Computed values

## Sn2In4Cd2AsP7 (space group Cm), temperature: 300
Boltzmann equation in r2SCAN+rVV10 results
direction-averaged lattice thermal conductivity κL at 300 K from dispersion-corrected r2SCAN: 20.6 W/m-K
300 K lattice thermal conductivity (LTC) in the lowest-κ direction from r2SCAN Boltzmann transport calculations: 19.76 W/m-K
lattice thermal conductivity anisotropy ratio κ_max/κ_min at 300 K (BTE, r2SCAN): 1.11
average relative linewidth ⟨Γ/ω⟩ at 300 K from the r2SCAN phonon Boltzmann equation: 0.48 %
r2SCAN BTE coherent share of κ_lat at 300 K: 0.47 %

## Mg6SeS5 (space group C2/m)
Boltzmann equation in the hybrid HSE06 results
lattice thermal conductivity anisotropy ratio κ_max/κ_min at 300 K (BTE, HSE06): 1.16
phonon thermal conductivity κph in the direction where it is lowest, from the Boltzmann equation with HSE06 at 300 K: 5.46 W/m-K
average fractional linewidth Γ/ω at T = 300 K from the HSE06 phonon BTE: 1.97 %
orientation-averaged phonon thermal conductivity at 300 K calculated with the HSE06 hybrid functional: 5.8 W/m-K

## Sn3Ba5 (112) (space group I4/mcm), same facet, different termination
DFT-r2SCAN results
specific surface energy: 0.49 J/m^2

## Al12Zn2CdNi3 (001) (space group I4/mcm), NM calculation
DFT-r2SCAN results
specific surface energy: 0.91 J/m^2

## Nd2CaTe4 (space group I-42d)
Boltzmann equation in r2SCAN+rVV10 results
r2SCAN BTE coherent share of κ_lat at 300 K: 22.70 %
lattice thermal conductivity anisotropy ratio κ_max/κ_min at 300 K (BTE, r2SCAN): 1.01
300 K lattice thermal conductivity (LTC) in the lowest-κ direction from r2SCAN Boltzmann transport calculations: 0.82 W/m-K
r2SCAN+vdW average phonon linewidth-to-frequency ratio at 300 K: 2.8 %
orientation-averaged phonon thermal conductivity at 300 K from r²SCAN Boltzmann transport calculations: 0.82 W/m-K

## Ga3AlN4 (space group I-42m)
Boltzmann equation in the hybrid HSE06 results
HSE06 BTE fraction of phonon thermal conductivity arising from intermode tunneling at 300 K: 0.14 %
lattice thermal conductivity anisotropy ratio κ_max/κ_min at 300 K (BTE, HSE06): 1.02
phonon thermal conductivity κph in the direction where it is lowest, from the Boltzmann equation with HSE06 at 300 K: 120.81 W/m-K
average fractional linewidth Γ/ω at T = 300 K from the HSE06 phonon BTE: 0.33 %
orientation-averaged phonon thermal conductivity at 300 K calculated with the HSE06 hybrid functional: 122.3 W/m-K

## GaAgSi2P4 (space group I-4)
DFT-r2SCAN results
bulk modulus B0: 94 GPa

## GaNi6Sc2 (space group C2/m)
r2SCAN, with independent particles results
film extinction coefficient at 193 nm: 1.82
index of refraction of the film at 193 nm: 1.07

## pyrite-type PtAs2
DFT-HSE06 results
atomic volume: 17.8 Å³/atom
experiment: volume 17.70 Å³/atom (diffraction)

## Cu3Ta7O19 (space group P63/m)
r2SCANh results
computed direct band gap: 2.34 eV
computed band gap including spin-orbit coupling: 2.15 eV
ρ: 8.67 g cm⁻³
energy relative to competing phases: 16 meV/atom

## VZn2O4 (space group Imma)
Boltzmann equation in r2SCAN+U results
remark: without scattering by spins
r2SCAN+U Boltzmann-transport phonon thermal conductivity anisotropy factor (highest/lowest direction) at T = 300 K: 1.50
lattice thermal conductivity along the least conductive direction at 300 K (BTE, r2SCAN+U): 5.78 W/m-K
mean phonon thermal conductivity κph at 300 K calculated using r2SCAN with a Hubbard U correction: 6.80 W/m-K

## CoMg2B6 (space group Pmma)
DFT-PBEsol results
bulk modulus B0: 189 GPa

## K2MgSb (space group P4/nmm)
r2SCAN, for the best-conducting or the mean polarisation results
energy of the first plasmon for the polarisation of highest conductivity or averaged over polarisations: 1.15 eV

## PtNiO3 (space group P2_1/c)
r2SCAN+U results
atomic volume: 10.2 Å³/atom

## Cr2O3F (space group Amm2)
DFT-r2SCAN results
G: 101 GPa
Young's modulus E: 261 GPa

## AlB2 (space group Immm)
DFT-r2SCAN results
ΔEf: 0.04 eV atom⁻¹
experiment: AlB2 (P6/mmm): formation enthalpy -16 kcal/mol, or -0.231 eV/atom (298 K)

## TaPt2O6 (space group P4_2/mnm)
DFT-r2SCAN results
ΔEf: -1.45 eV atom⁻¹

## GaGe2Bi (space group I-42d)
r2SCAN+rVV10 results
atomic volume: 27.1 Å³/atom

## Ga3Ba3N5 (space group C2/c)
DFT-HSE06 results
computed band gap Eg: 2.59 eV

## VCaKO4 (space group Cc)
DFT-HSE06 results
ΔEf: -2.64 eV atom⁻¹

## GaCdBaF7 (space group C2/c), temperature: 300
Boltzmann equation in r2SCAN results
orientation-averaged phonon thermal conductivity at 300 K from r²SCAN Boltzmann transport calculations: 0.85 W/m-K
300 K lattice thermal conductivity (LTC) in the lowest-κ direction from r2SCAN Boltzmann transport calculations: 0.75 W/m-K
lattice thermal conductivity anisotropy ratio κ_max/κ_min at 300 K (BTE, r2SCAN): 1.21
r2SCAN average phonon linewidth-to-frequency ratio at 300 K: 7.1 %
relative coherence contribution to the lattice thermal conductivity at 300 K (r2SCAN): 56 %

## CuCsO (space group Cmcm), temperature: 300
Boltzmann equation in PET-MAD, on a structure that the potential relaxed and DFT didn't results
κC/(κP + κC) at 300 K (phonon BTE, ML potential): 11.83 %
fraction of the scattering of heat-carrying phonons arising from four-phonon (4ph) processes at 300 K in a Boltzmann transport calculation with a machine learning interatomic potential (MLIP): 19.3 %
cutoff MFP giving half of the total lattice thermal conductivity at 300 K by the BTE with a machine-learned force field: 2.7 nm
aa component of the lattice thermal conductivity tensor at 300 K (phonon Boltzmann equation, ML interatomic potential): 0.72 W/m-K
lattice thermal conductivity along the b axis at 300 K from the Boltzmann transport equation with a machine-learning potential: 0.51 W/m-K
κL along c at 300 K (MLIP-BTE): 1.90 W/m-K

## GaCsSb4 (space group Pnma), gap: G0W0, wavelength: 589, thickness: 30
an independent-particle absorption spectrum (r2SCAN+rVV10, shifted to G0W0's gap) results
computed absorption onset relative to the band gap: 0.27 eV
refractive index at 589 nm: 3.94
589 nm birefringence: 0.527

## Mg3SrSiN4 (space group P4_2/m)
r2SCANh results
total magnetic moment per atom: 0.00 μB/atom

## Li2ZnAl2(CN2)5 (space group C222)
DD-RSH-CAM with spin-orbit coupling results
computed band gap Eg: 6.90 eV

## CdAs (space group Pbca)
r2SCAN+rVV10 results
total magnetic moment per atom: 0.00 μB/atom

## Ru2Si (210) (space group Fm-3m)
DFT-r2SCAN results
specific surface energy: 1.79 J/m^2

## monoclinic HfO2 (space group P2_1/c)
DFT-r2SCAN results
static εr: 17.7
experiment: static permittivity 18 (monoclinic, 298 K, approximate)

## Ca3Ga4C6 (space group P6/mmm), spin-orbit: if heavy
phonons alone in r2SCAN, at 300 K results
ρph(300 K): 15.62 μΩ cm
electron MFP at 300 K (r²SCAN, incl. SOC correction if any): 17.4 nm

## AlRhRuTi (100) (space group F-43m)
DFT-r2SCAN results
specific surface energy: 2.98 J/m^2

## BOF (space group Pnma), element: O, hole: whole
DFT-r2SCAN results
first peak position above the first inflection point: 0.4 eV

## Zn4Si8O23B2 (space group P1)
DFT-r2SCAN results
ρ: 2.89 g cm⁻³
energy relative to competing phases: 51 meV/atom
cohesive energy per atom: 5.90 eV atom⁻¹